Ag6AsPS8 (Pm, No. 6) | MVS | calculated smallest direct gap: 1.481 eV
ordered Cs0.5Rb2.5AuBr2 (C2/m, No. 12), -1.5% isotropic strain within the (001) plane | HSE06 hybrid DFT | calculated smallest direct gap: 3.768 eV
InAl2P2As (P3m1, No. 156) | ωB97X | calculated smallest direct gap: 6.958 eV
ordered Sn0.5Ge0.5S0.5Se0.5 (R3m, No. 160), +3% isotropic strain within the (0001) plane | r2SCAN meta-GGA | calculated smallest direct gap: 0.444 eV
CsNO3 (R3m, No. 160) | HSE12s | calculated smallest direct gap: 5.779 eV
chalcopyrite MgSiAs2 (I-42d) | PBE0@PBE | calculated smallest direct gap: 2.373 eV [expt.: optical gap 1.83 eV (at an unstated temperature)]
ordered Cd0.2Zn0.8S0.2Te0.8 (I-4, No. 82) | HSE06 hybrid DFT | calculated smallest direct gap: 2.088 eV
ordered Hg0.8Mg0.2S0.8Te0.2 (Imm2, No. 44) | HSE06 hybrid DFT | calculated smallest direct gap: 0.360 eV
ordered Zn0.5Cd0.5Se0.25Te0.75 (C2, No. 5), keeping the Zn2Cd2STe3 lattice | r2SCAN0 | calculated smallest direct gap: 2.709 eV
InGa2P3 (Cmc21, No. 36), -1.2% isotropic strain within the (100) plane | DSH | calculated smallest direct gap: 2.175 eV
rhombohedral LaAlO3 | r2SCANh | calculated smallest direct gap: 5.256 eV [expt.: band gap 5.6 eV (perovskite)]
Na4BaAs2 (R-3m, No. 166) | HSE06 hybrid DFT | calculated smallest direct gap: 1.225 eV
SnS2 (Fd-3m, No. 227), under +1.8% shear between [001] and [110] | DFT (PBEsol) | calculated smallest direct gap: 1.102 eV [expt.: unstrained SnS2 (CdI2 type (C6), P-3m1): smallest direct gap 2.88 eV (direct transition, optical absorption)]
Hg3Zn2Te5 (I-4m2) | B3PW91 | calculated smallest direct gap: 0.901 eV
MgZrN2 (R-3m, No. 166), 5 GPa | HSE06 hybrid DFT | calculated smallest direct gap: 3.088 eV
ScZrTaO6 (P42nm, No. 102), +2.4% isotropic strain within the (001) plane | r2SCAN+rVV10 | calculated smallest direct gap: 3.858 eV
Sc2InN3 (I4/mmm), +0.75% biaxial strain in the (001) plane | HSE06 hybrid DFT | calculated smallest direct gap: 1.665 eV
CaInAsO (P63mc, No. 186) | TPSSh | calculated smallest direct gap: 1.421 eV
N3Cl (Cmc21, No. 36) | r2SCAN0 | calculated smallest direct gap: 4.639 eV
ordered AlP0.25As0.75 (P-4m2, No. 115), +3% isotropic strain within the (001) plane | WC | calculated smallest direct gap: 1.064 eV
MgWO4 (C2/c, No. 15) | rVV10 | calculated smallest direct gap: 3.545 eV [expt.: MgWO4 (wolframite, monoclinic, P2/c): band gap 4.06 eV]
SnO2 (Pmn21, No. 31) | DD-RSH-CAM+SOC | calculated smallest direct gap: 3.681 eV [expt.: SnO2 (rutile, P42/mnm): band gap 3.8 eV (powder, UV-vis-NIR diffuse reflectance)]
GeSi5C6 (Pmm2, No. 25), keeping the SnSi5C6 lattice | EV93 | calculated smallest direct gap: 1.605 eV
SnFBr (C2/m, No. 12), 6 GPa | HSE06 hybrid DFT | calculated smallest direct gap: 2.812 eV
ordered Rb1.5K0.5Se (P-4m2, No. 115) | WC | calculated smallest direct gap: 1.927 eV
GeCl4 (C2/c), at 3 GPa | B3PW91 | calculated smallest direct gap: 5.771 eV
cubic SrTiO3 (Pm-3m, No. 221), under +2.25% shear between [110] and [001] | RS-DDH | calculated smallest direct gap: 3.748 eV [expt.: unstrained SrTiO3 (cubic perovskite, Pm-3m): smallest direct gap 3.75 eV]
Ba3Sn2O7 (Cmmm, No. 65), -1% isotropic strain within the (001) plane | DD-RSH-CAM | calculated smallest direct gap: 5.019 eV
Cu2CdGeSSe3 (Cm, No. 8), 2 GPa | r2SCAN0 | calculated smallest direct gap: 2.136 eV
cubic vacancy-ordered double perovskite Rb2TeI6 | r2SCAN meta-GGA | calculated smallest direct gap: 1.854 eV
In2Al3N5 (R3m), at 20 GPa | HSE06 hybrid DFT | calculated smallest direct gap: 2.330 eV
CsKRb2Li4Te4 (I4mm), +0.75% biaxial strain in the (001) plane | HSE06 hybrid DFT | calculated smallest direct gap: 3.116 eV